DFT results

compound, space group, method, V/N [Å^3/atom], measured
orthorhombic ordered Cs0.5Li0.5LaSe2, Cmcm, r²SCAN+rVV10, 30.9, -
triclinic Na3Fe(NH3)(CN)5·7H2O, P-1, r²SCAN+rVV10, 9.6, volume = 10.20 Å³/atom (diffraction)
Ba2MnTaO6, C2/c, r²SCAN+U, 13.4, -
tetragonal Ga4NbTi2, I4/mmm, DFT (r2SCAN), 15.8, -
Ta2PdSe6, C2/m, r²SCAN+rVV10, 22.3, -
orthorhombic AlCrW2, Immm, DFT (r2SCAN), 14.7, -
Y5Sb3S, P63/mcm, r²SCAN+rVV10, 25.1, -
orthorhombic Al5Zn4Ag2, Pbam, DFT (r2SCAN), 16.1, -
rhombohedral NiCo3Sc2, R-3m, DFT (r2SCAN), 13.7, -
orthorhombic BiAl2Au5, Immm, DFT (r2SCAN), 19.7, -
orthorhombic Fe4OF7, Cmc21, r²SCAN+U, 12.0, -
Ti2MnRh, P4/mmm, DFT (r2SCAN), 13.8, -
monoclinic C15H11AsOS2, Cc, r²SCAN+rVV10, 11.5, -
tetragonal Pd2SrO4, I41/a, DFT (r2SCAN), 13.2, -
orthorhombic Tl2GeTe3, Pnma, r²SCAN+rVV10, 32.3, -
Ag2TcO2F4, C2/m, DFT (r2SCAN), 14.1, -